| formula | symmetry | system | measured | functional | remark | result |
|---|---|---|---|---|---|---|
| orthorhombic CaYAgSe<sub>3</sub> | Cmcm, no. 63 | - | - | PBEsol | - | static relative permittivity 21 |
| monoclinic MgSn<sub>2</sub>HgS<sub>4</sub> | P2/m, no. 10 | - | - | PET-OMAD-S (machine-learned potential) | - | volume per atom 21 A^3/atom |
| Zr3S3SeTe2 | P31m | - | - | vdW-DF3-opt1 | - | theoretical E<sub>g</sub> 0.0 eV |
| tetragonal W<sub>3</sub>Si<sub>2</sub> | P4/mbm, no. 127 | - | - | HSE06 | - | DOS within ~0.2 eV of E<sub>F</sub> 0.347 states/eV per atom |
| In6P5As | Pmm2 | - | - | DD-RSH-CAM | - | theoretical E<sub>g</sub> 1.1 eV |
| TiNb3 | Immm | - | - | LDA | - | volume per atom 17 A^3/atom |
| Cs2PtF4Cl2 | I4/mmm | +1% uniaxial strain along [001] | - | r²SCAN | - | E<sub>strained</sub> − E<sub>unstrained</sub> 0.119 meV per atom; stress along the uniaxial loading direction (positive for tension) 0.166 GPa |
| GaAg3 | P-6m2 | - | - | LDA | - | DOS within ~0.2 eV of E<sub>F</sub> 0.208 states/eV per atom |
| orthorhombic ordered Cd<sub>0.25</sub>Zn<sub>0.75</sub>O | Amm2, no. 38 | - | Cd0.25Zn0.75O (alloy, P63mc): band gap 2.46 eV (film, near-band-edge luminescence) | HSE06 | - | theoretical E<sub>g</sub> 1.9 eV |
| Ca2CdO3 | P-3m1 | on the lattice of Ca2MgO3 | - | AK13 | - | average ε<sub>∞</sub> 3.781; directionally averaged long-wavelength refractive index 1.944; Δn (n<sub>e</sub> − n<sub>o</sub>) -0.012 |
| tetragonal PdIn<sub>2</sub> | I4/mcm, no. 140 | - | - | LDA | - | DOS within ~0.4 eV of E<sub>F</sub> 0.391 states/eV per atom |
| WTiSiGe3 | Cm | - | - | HSE06 | - | DOS within ~0.2 eV of E<sub>F</sub> 0.261 states/eV per atom |
| rhombohedral KTlPb<sub>2</sub>Cl<sub>6</sub> | R3, no. 146 | - | - | LDA | doubtful: it includes the strain energy of another functional's geometry | formation enthalpy -1.4 eV/atom |
| TaWSi2C4 | P3m1 | - | - | HSE06 | - | theoretical E<sub>g</sub> 0.0 eV |
| BaLaAuS3 | Cmcm | - | - | DD-r²SCANH | - | theoretical minimum direct energy gap 3.084 eV |
| rhombohedral Cr<sub>2</sub>MoMn | R-3m, no. 166 | - | - | PBEsol | doubtful | elastic modulus C<sub>13</sub> 143.4 GPa; elastic modulus C<sub>33</sub> 352.6 GPa; elastic modulus C<sub>44</sub> 127.5 GPa; highest phonon frequency at q = 0 for the cell used in the calculation 271.5 cm⁻¹; ν (Hill average) 0.268; longitudinal wave velocity of the polycrystalline aggregate 6.508 km/s |
| rhombohedral CaMgPH | R-3m, no. 166 | under biaxial strain of +1% in the (11-20) plane | - | HSE06 | - | theoretical E<sub>g</sub> 2.1 eV |
| orthorhombic BaAg<sub>2</sub>MoS<sub>4</sub> | I222, no. 23 | - | - | r²SCAN | not the ground state; without LO-TO splitting | highest optical phonon frequency at Γ 379 cm⁻¹ |
| trigonal Ga<sub>2</sub>AlN<sub>2</sub>P | P3m1, no. 156 | - | - | WC | - | theoretical E<sub>g</sub> 0.0 eV |
| rhombohedral LaScPS | R3m, no. 160 | - | - | HSE06 | doubtful: it includes the strain energy of another functional's geometry | formation enthalpy -2.0 eV/atom |
| tetragonal Cs<sub>2</sub>YbCl<sub>4</sub> | I4/mmm, no. 139 | under biaxial strain of -0.75% in the (001) plane | - | SevenNet-0+D3(BJ) (machine-learned potential) | without LO-TO splitting | highest optical phonon frequency at Γ 248 cm⁻¹ |
| tetragonal AuAlS<sub>2</sub> | I-42d, no. 122 | - | - | N12 | - | volume per atom 20 A^3/atom |
| rhombohedral BeCdZn<sub>2</sub>S<sub>4</sub> | R3m, no. 160 | under biaxial strain of +1.5% in the (0001) plane | - | MACE-MPA-0 (machine-learned potential) | - | volume per atom 21 A^3/atom |
| Ga3AlP2Sb2 | Cmm2 | +1.5% uniaxial strain along [001] | - | rVV10+SOC | without LO-TO splitting | highest optical phonon frequency at Γ 363 cm⁻¹ |